Computed values

HSE gives 6H hexagonal perovskite Ba3SrTa2O9 (+0.8% (0001) biaxial strain) an a of 6.124 Å, a lattice constant c of 15.41 Å, a density of 6.671 g/cm3, an avg. NN distance rNN of 2.141 Å, a minimum first-shell distance around Ta of 1.896 Å and a longest center-to-vertex distance in the Ta coordination polyhedron of 2.135 Å. Experimentally, unstrained Ba3SrTa2O9 (P63/m) has a = 6.078, c = 15.336 Å (diffraction).
r²SCAN gives ordered Cs1.5Li1.5As (R-3m, no. 166) an a of 6.537 Å, a lattice constant c of 22.15 Å, a density of 3.461 g/cm3 and an avg. NN distance rNN of 2.956 Å.
r²SCAN+D3(BJ) predicts that NbTe2 (P63/mmc, no. 194) has an a of 3.693 Å, a lattice constant c of 26.85 Å, a density of 7.290 g/cm3, an avg. NN distance rNN of 2.794 Å, a minimum first-shell distance around Te of 2.790 Å and a longest center-to-vertex distance in the Te coordination polyhedron of 2.797 Å. Measurements on NbTe2 (C2/m) find a density of 7.62 g/cm³.
GGA-PBEsol predicts that CoCu7 (Fm-3m, no. 225) (remark: not the ground state) has an a of 7.099 Å, a density of 9.354 g/cm3 and an avg. NN distance rNN of 2.510 Å.
GGA-PBEsol predicts that USb2 (P4/nmm, no. 129) has an a of 4.254 Å, a lattice constant c of 8.511 Å, a density of 10.39 g/cm3, an avg. NN distance rNN of 3.050 Å, a minimum first-shell distance around U of 3.071 Å and a longest center-to-vertex distance in the U coordination polyhedron of 3.208 Å. In the lab, USb2 (P4/nmm) shows a = 4.29, c = 8.76 Å (tetragonal anti-Cu2Sb type, 300 K, powder X-ray diffraction) and a density of 10.04 g/cm³ (tetragonal).
r²SCAN predicts that Zn3Sb2 (C2/m) (-1.2% biaxial strain in the (010) plane) has an a of 16.31 Å, a length of lattice vector b of 4.466 Å, a lattice constant c of 7.531 Å, a density of 5.862 g/cm3, an avg. NN distance rNN of 2.563 Å and a minimum first-shell distance around Sb of 2.578 Å. As measured, unstrained Zn3Sb2 (orthorhombic) has a density of 6.33 g/cm³.
r²SCAN gives MnNiZn6 (I4/mmm, no. 139) (under 12 GPa pressure) an a of 5.220 Å, a lattice constant c of 7.127 Å, a density of 8.650 g/cm3, an avg. NN distance rNN of 2.565 Å, a minimum first-shell distance around Zn of 2.565 Å and a longest center-to-vertex distance in the Zn coordination polyhedron of 2.610 Å.
r²SCAN+D3(BJ) predicts that C10H20MgO12 (P-1, no. 2) (under 0.5 GPa pressure) has an a of 5.303 Å, a length of lattice vector b of 6.352 Å, a lattice constant c of 11.26 Å, a density of 1.690 g/cm3, an avg. NN distance rNN of 1.114 Å and a minimum first-shell distance around H of 0.970 Å. Measurements on C10H20MgO12 (P-1) find a = 5.568, b = 6.366, c = 11.62 Å (296 K, X-ray diffraction, on the paper's own axes).
r²SCAN predicts that AgInSn (C2/m) has an a of 7.876 Å, a length of lattice vector b of 4.547 Å, a lattice constant c of 8.710 Å, a density of 7.626 g/cm3, an avg. NN distance rNN of 2.836 Å and a β (conventional cell) of 107.6 °.
r²SCAN gives rutile MgF2 (-3% (001) biaxial strain) an a of 4.467 Å, a lattice constant c of 3.099 Å, a density of 3.346 g/cm3, an avg. NN distance rNN of 1.920 Å, a minimum first-shell distance around Mg of 1.920 Å and a longest center-to-vertex distance in the Mg coordination polyhedron of 1.984 Å. Measurements on unstrained MgF2 (P42/mnm) find a density of 3.18 g/cm³ (Irtran 1). Measurements on unstrained MgF2 (tetragonal, P42/mnm) find a = 4.623, c = 3.052 Å (298 K).
GGA-PBEsol predicts that FeCo3Au3 (Cm, no. 8) (-1.5% [100] uniaxial strain) has an a of 11.01 Å, a length of lattice vector b of 2.765 Å, a lattice constant c of 6.590 Å, a density of 14.44 g/cm3, an avg. NN distance rNN of 2.481 Å and a minimum first-shell distance around Au of 2.618 Å.
HSE gives MgCd2Hg2Te5 (I-4m2) (-2% uniaxial strain along [001]) an a of 4.668 Å, a lattice constant c of 31.99 Å, a density of 6.137 g/cm3, an avg. NN distance rNN of 2.824 Å, a minimum first-shell distance around Te of 2.795 Å and a longest center-to-vertex distance in the Te coordination polyhedron of 2.842 Å.
r²SCAN gives InGa2BP4 (R3m, no. 160) an a of 3.781 Å, a lattice constant c of 37.61 Å, a density of 4.161 g/cm3 and an avg. NN distance rNN of 2.243 Å.
GGA-PBEsol gives MnIr3Al2 (P-3m1) (at 20 GPa) an a of 4.139 Å, a lattice constant c of 5.071 Å, a density of 15.13 g/cm3, an avg. NN distance rNN of 2.526 Å, a minimum first-shell distance around Mn of 2.535 Å and a longest center-to-vertex distance in the Mn coordination polyhedron of 2.541 Å.
GGA-PBEsol gives Fe7Pt (Cmmm, no. 65) (-1% (010) biaxial strain) an a of 2.824 Å, a length of lattice vector b of 4.171 Å, a lattice constant c of 15.74 Å, a density of 10.50 g/cm3, an avg. NN distance rNN of 2.386 Å and a minimum first-shell distance around Fe of 2.362 Å.
r²SCAN+rVV10 gives C10HgMn2O10 (P-1) (at 3 GPa) an a of 5.795 Å, a length of lattice vector b of 5.856 Å, a lattice constant c of 8.885 Å, a density of 3.299 g/cm3, an avg. NN distance rNN of 1.264 Å and a minimum first-shell distance around O of 1.143 Å. Experimentally, C10HgMn2O10 (P-1) has a = 6.325 Å (single crystal, single-crystal X-ray diffraction, on the paper's own axes).